First-principles data

Experimentally, TiO2 (I41/amd) has an ionisation energy of 8.07 eV ((101) face, photoelectron spectroscopy). r2SCAN+U gives the (101) surface plane of ramsdellite-type titania an ionization energy of 7.89 eV. r2SCAN+rVV10 predicts that the (112̄0) surface plane of ordered Hg₀.₂Cd₀.₈Te (R3m, rhombohedral) has an ionization energy of 5.40 eV. DFT-r2SCAN predicts that the (110) surface plane of Cr₂TeO₆ (P4₂/mnm, tetragonal) has an ionization energy of 6.65 eV. DFT-r2SCAN gives the (001) surface plane of CaPb₂O₃ (Pnma, orthorhombic) an ionization energy of 4.63 eV. r2SCAN+rVV10 predicts that the (010) surface plane of CsLaCdTe₃ (Cmcm, orthorhombic) has an ionization energy of 3.35 eV. DFT-r2SCAN gives the (120) surface plane of LiCu₇Ga₈O₁₆ (C2/m, monoclinic) an ionization energy of 4.91 eV. DFT-r2SCAN gives the (101̄4) surface plane of KMg₂Cd₂As₃ (R3̄m, rhombohedral) an ionization energy of 3.80 eV. DFT-r2SCAN gives the (110) surface plane of MgSn₂O₅ (Cmcm, orthorhombic) an ionization energy of 7.03 eV. r2SCAN+rVV10 predicts that the (001) surface plane of Tl₂HfSe₃ (P2₁/m, monoclinic) has an ionization energy of 4.30 eV. r2SCAN+rVV10 predicts that the (001) surface plane of KGaGeS₄ (P2₁, monoclinic) has an ionization energy of 5.42 eV. DFT-r2SCAN predicts that the (110) surface plane of In₂SnO₅ (Cmcm, orthorhombic) has an ionization energy of 6.74 eV. DFT-r2SCAN gives the (112̄0) surface plane of praseodymium indate (P6₃cm, hexagonal) (remark: 4f levels left out) an ionization energy of 5.70 eV. DFT-r2SCAN predicts that the (12̄0) surface plane of TaSbO₄ (P1̄, triclinic) has an ionization energy of 6.69 eV. r2SCAN+rVV10 gives the (001) surface of Bi4TeS5 (C2/m) an ionization energy of 5.87 eV. DFT-r2SCAN gives the (010) surface plane of Ag₂MgSiS₄ (Pmn2₁, orthorhombic) an ionization energy of 5.70 eV. DFT-r2SCAN predicts that the (130) surface plane of YTa₃N₆ (Pmc2₁, orthorhombic) has an ionization energy of 5.13 eV.